LAK gives tetragonal FeMnAs in P4/nmm, #129 (ε_[110] = +1.5%, uniaxial) a theoretical VBM–CBM gap of 0.00 eV.

GGA-PBE predicts that triclinic TiHfZr2O8 in P1, #1 (+0.5% biaxial strain parallel to (100)) has a theoretical VBM–CBM gap of 2.96 eV.

DFT-LDA predicts that monoclinic CdSn3O4 in C2/m, #12 (+3.6% biaxial strain parallel to (001)) has a theoretical VBM–CBM gap of 0.73 eV.

GW (G0W0@PBE) gives h-BN-type magnesia a theoretical VBM–CBM gap of 5.63 eV. In experiments on MgO (Fm-3m), the band gap is 7.8 eV.

PBE0@PBE gives rhombohedral WSSe in R3m, #160 (-0.75% biaxial strain parallel to (0001)) a theoretical VBM–CBM gap of 1.92 eV. Experiment gives WSSe (R3m) an optical gap of 1.77 eV (film, 1 layer, 295 K, micro-photoluminescence peak).

GW (G0W0@PBE) gives layered hexagonal scandium mononitride (initial space group P63/mmc) a theoretical VBM–CBM gap of 1.52 eV. Experimentally, ScN (Fm-3m) has a band gap of 0.9 eV.

GGA-PBEsol gives tetragonal InAlCdTe4 in I-4, #82 a theoretical VBM–CBM gap of 1.20 eV.

HSE06@PBE gives tetragonal ordered In0.5Al0.5P in P-4m2, #115 a theoretical VBM–CBM gap of 2.27 eV. When In0.5Al0.5P (zincblende random alloy, F-43m) is measured, the smallest direct gap is 2.6 eV (film, low-temperature optical absorption).